At the r2SCAN meta-GGA level, the (0 0 1) facet of orthorhombic WGeSi (Cmcm, No. 63) (4.6 Å film) shows a theoretical energy gap of 0.00 eV. According to r2SCAN meta-GGA, the (0 0 1) facet of monoclinic Ta3Ge5Si (C2, No. 5) (13.4 Å film) has a theoretical energy gap of 0.00 eV. According to TPSS, a (110) film of MgO (about 12 Å thick) has a theoretical energy gap of 2.34 eV. At the HSE06 hybrid DFT level, the (11-20) facet of rhombohedral GaAl3PAs3 (R3m, No. 160) (10.0 Å film) shows a theoretical energy gap of 1.52 eV. In experiments on CaPd2As2 (I4/mmm), the band gap is 0 eV (a metal, no gap). According to WC, tetragonal CaPd2As2 (P4/mmm, No. 123) has a theoretical energy gap of 0.00 eV. At the HSE06@PBE level, the (11-20) facet of rhombohedral ordered GeS0.5Te0.5 (R3m, No. 160) (6.0 Å film) shows a theoretical energy gap of 1.02 eV. At the DFT (PBEsol) level, the (11-20) facet of rhombohedral LiVOS (R3m, No. 160) (5.9 Å film) (remark: doubtful: the gap is so narrow that the bands may be crossed or inverted) shows a theoretical energy gap of 0.03 eV. According to DFT (PBE), rhombohedral Zn2Sc3GaO8 (R-3m, No. 166) has a theoretical energy gap of 2.87 eV. When bulk PbWO4 (scheelite, I41/a) is measured, the band gap is 3.9 eV. At the r2SCAN meta-GGA level, the (001) surface of scheelite-type PbWO4 (I41/a) (6.0 Å film) shows a theoretical energy gap of 4.01 eV. According to r2SCAN meta-GGA, a (010) film of MgIn2 (about 9 Å thick ({001} on the underlying tetragonal axes)) has a theoretical energy gap of 0.00 eV. In the lab, AgBiS2 (phase not stated) shows an optical gap of 0.9 eV (reflectivity). According to DFT (PBEsol), rhombohedral AgBiS2 (silver bismuth sulphide) (R-3m, No. 166) has a theoretical energy gap of 0.31 eV. According to DFT (PBE), tetragonal Ca2CrWO8 (I-4m2, No. 119) has a theoretical energy gap of 2.75 eV. According to HSE06@PBE, the (010) surface of Cd2HgSTe2 (Imm2) (8.9 Å film) has a theoretical energy gap of 1.44 eV. At the DFT (PBE) level, SnSiGe2O8 (P-1) shows a theoretical energy gap of 1.37 eV. According to DFT (PBE), rhombohedral ordered GeTe0.25Se0.75 (R3m, No. 160) has a theoretical energy gap of 0.30 eV. In the lab, bulk AlSb (phase not stated) shows a band gap of 1.65 eV (77 K, indirect). According to optB88-vdW, a two-dimensional structure of rhombohedral AlSb (aluminium antimonide) (R-3m, No. 166) (1 layer) has a theoretical energy gap of 0.00 eV.